[r2SCAN meta-GGA] copper selenophosphate (I-42m, no. 121): cell volume per atom = 20.4 Å^3/atom [experiment: Cu3PSe4 (Pmn21): volume 20.39 Å³/atom (diffraction)]